Simulation summary

When trigonal Co2CaO6 (P-31m, no. 162) is calculated with r2SCAN, the formation energy per atom is -1.43 eV per atom. We ran SevenNet-0 (machine-learned potential) on tetragonal PtRh2Ru (I-4m2, no. 119) and found that its formation energy per atom is 0.01 eV per atom. When CuAl2Se4 (P-42m) is calculated with rev-vdW-DF2 (remark: doubtful: it includes the strain energy of another functional's geometry), the formation energy per atom is -0.63 eV per atom. We ran r2SCAN on monoclinic Ni2Pt2Cr (C2/m, no. 12) (remark: not the ground state) and found that its formation energy per atom is -0.13 eV per atom. We ran SevenNet-l3i5 (machine-learned potential) on triclinic Sn2NbHfS4Se4 (P-1, no. 2) (remark: doubtful: it includes the strain energy of another functional's geometry) and found that its formation energy per atom is -0.73 eV per atom. When D022 Pt3Ta is calculated with PET-MAD-S 1.6 (machine-learned potential), the formation energy per atom is -0.75 eV per atom. We ran MS-PBEl on monoclinic Al2Sr2O5 (C2/m, no. 12) (remark: doubtful: it includes the strain energy of another functional's geometry) and found that its formation energy per atom is -2.86 eV per atom. When trigonal Sc2GeSb2Te7 (P-3m1, no. 164) is calculated with r2SCAN (remark: doubtful: it includes the strain energy of another functional's geometry), the formation energy per atom is -0.62 eV per atom. When orthorhombic Rh5Ge3 (Cmmm, no. 65) is calculated with HSE06, the formation energy per atom is -0.63 eV per atom. We ran r²SCAN+D3(BJ) on Pt4Te3SSe4 (Cm) and found that its formation energy per atom is -0.42 eV per atom. When monoclinic CuYS2 (P2/m, no. 10) is calculated with PBEsol, the formation energy per atom is -1.45 eV per atom. When orthorhombic ZnCu3 (Pmm2, no. 25) is calculated with r2SCAN, the formation energy per atom is -0.06 eV per atom. Experiment gives ZnCu3 (phase not stated) a formation enthalpy of -30.1 kJ/mol (298 K). We ran optB88-vdW on tetragonal ThCs2BrCl4I (I4mm, no. 107) (remark: doubtful: it includes the strain energy of another functional's geometry) and found that its formation energy per atom is -2.29 eV per atom. When tetragonal Al2RhPt2Ru (P-4m2, no. 115) is calculated with mBEEF, the formation energy per atom is -0.24 eV per atom. When rhombohedral AlIn4As4Sb (R3m, no. 160) is calculated with r2SCAN, the formation energy per atom is -0.38 eV per atom. We ran PET-OMat-S (machine-learned potential) on triclinic TiCu2BaTe3Se (P1, no. 1) and found that its formation energy per atom is -0.74 eV per atom. We ran rVV10 on Ga4Br3Cl (Cm) and found that its formation energy per atom is -0.80 eV per atom. We ran PBEsol on Nb3GaC2 (P63/mmc) (remark: doubtful: two programs disagree under PBEsol) and found that its formation energy per atom is -0.65 eV per atom. We ran MS2 on orthorhombic TiZr2NbN4 (Pmm2, no. 25) and found that its formation energy per atom is -1.62 eV per atom. We ran r²SCAN+rVV10 on triclinic Nb2O2IBr3 (P1, no. 1) and found that its formation energy per atom is -1.87 eV per atom. When Mg2In (Immm) is calculated with RPA@r²SCAN (remark: doubtful: it includes the strain energy of another functional's geometry), the formation energy per atom is -0.08 eV per atom. When orthorhombic HgSbS3 (Cmc21, no. 36) is calculated with HSE06+D3(BJ), the formation energy per atom is -0.22 eV per atom. We ran HSE06 on tetragonal GaCdBaGe2 (I-4m2, no. 119) (remark: doubtful: it includes the strain energy of another functional's geometry) and found that its formation energy per atom is -0.34 eV per atom. We ran LDA+SOC on SbSAt (P21/m) and found that its formation energy per atom is -0.24 eV per atom. We ran MS0 on hexagonal ZnCuHf (P-6m2, no. 187) and found that its formation energy per atom is -0.23 eV per atom. We ran PET-OMat-S (machine-learned potential) on cubic AlFe2Mn (Fm-3m, no. 225) (remark: not the ground state) and found that its formation energy per atom is -0.21 eV per atom. We ran OFR2 on monoclinic BiLaNa2Te4 (P2/m, no. 10) and found that its formation energy per atom is -1.05 eV per atom. When IrSi2 (Cmce) is calculated with PBEsol, the formation energy per atom is -0.57 eV per atom. When hexagonal Ti2N (P63/mmc, no. 194) is calculated with SevenNet-0 (machine-learned potential), the formation energy per atom is -1.06 eV per atom. Measurements on Ti2N (P42/mnm) find a formation enthalpy of -397.4 kJ/mol (handbook value quoted as experimental). When tetragonal Ni2ZrCd (P4/mmm, no. 123) is calculated with SevenNet-l3i5 (machine-learned potential), the formation energy per atom is -0.21 eV per atom. We ran HSE06 on tetragonal Au3Nb (P4/mmm, no. 123) (remark: doubtful: it includes the strain energy of another functional's geometry) and found that its formation energy per atom is -0.10 eV per atom. When ZrPtNiGa (P-6m2) is calculated with PET-OMat-S (machine-learned potential), the formation energy per atom is -0.79 eV per atom.